Calculated properties

Q: What does HSE06 give for Pb₅STe₂Se₂ [Imm2]?
A: The calculated band gap is 0.8 eV.

Q: What does r2SCAN give for BaZn2Al [Cmcm]?
A: The density of states within about 0.2 eV of the Fermi level is 0.469 states/eV per atom.

Q: What does rev-vdW-DF2+U+SOC give for GdCo₂Ge₂ [I4/mmm] (remark: not the ground state)?
A: The magnetic moment is 1.4 μB/atom.

Task: estimate the HSE06 result for La₄GePTe₂ [Cmmm].
Answer: density of states within about 0.4 eV of the Fermi level 0.262 states/eV per atom

Task: estimate the r2SCAN result for Zn₄NiCuGa₂ [P4/mmm].
Answer: lattice constant a 4.682 Å, lattice constant c 5.071 Å, density 7.817 g/cm³ and mean distance to the nearest neighbour 2.525 Å

Task: estimate the r2SCAN result for B1 yttrium nitride.
Answer: calculated smallest direct gap 0.983 eV
In the lab, it shows a smallest direct gap of 1.45 eV (powder, optical absorption edge).

Q: What does PBEsol give for Sb₂S₃ (antimony trisulfide) [R-3c] (at 0.5 GPa) (remark: doubtful: it relaxed to a cell whose proportions differ from the given one's by over 8%)?
A: The onset of strong absorption (10 per μm) is 1.247 eV, the reflectance at 589 nm is 51.49 %, the refractive index at 589 nm is 4.619, the extinction coefficient at 589 nm is 2.552, the refractive index at 193 nm is 1.270 and the extinction coefficient at 193 nm is 1.792.
As measured, Sb2S3 (Pnma) at ambient pressure has a refractive index of 3.308 (at 1550 nm, crystalline state, ellipsometry).

Task: estimate the rev-vdW-DF2 result for MoSn₄S₁₀ [P-3m1].
Answer: formation energy -0.5 eV/atom

Q: What does r2SCAN+rVV10 give for Pb₃GeSe₄ [R-3m]?
A: The volume is 30 Å³/atom.

Task: estimate the HSEsol+SOC result for Ni₂Pd₂Au₃In₂ [P1] (Cm ordered phase).
Answer: calculated band gap 0.0 eV

Task: estimate the r2SCAN result for CuIn6Sb2 [P-62m] (P-62m order with 50% unlike pairs).
Answer: lattice constant a 7.841 Å, lattice constant c 4.317 Å, density 7.195 g/cm³ and mean distance to the nearest neighbour 2.916 Å

Task: estimate the HSE06 result for Rh2NiAgAl4 [Amm2] (at 10 GPa).
Answer: calculated band gap 0.0 eV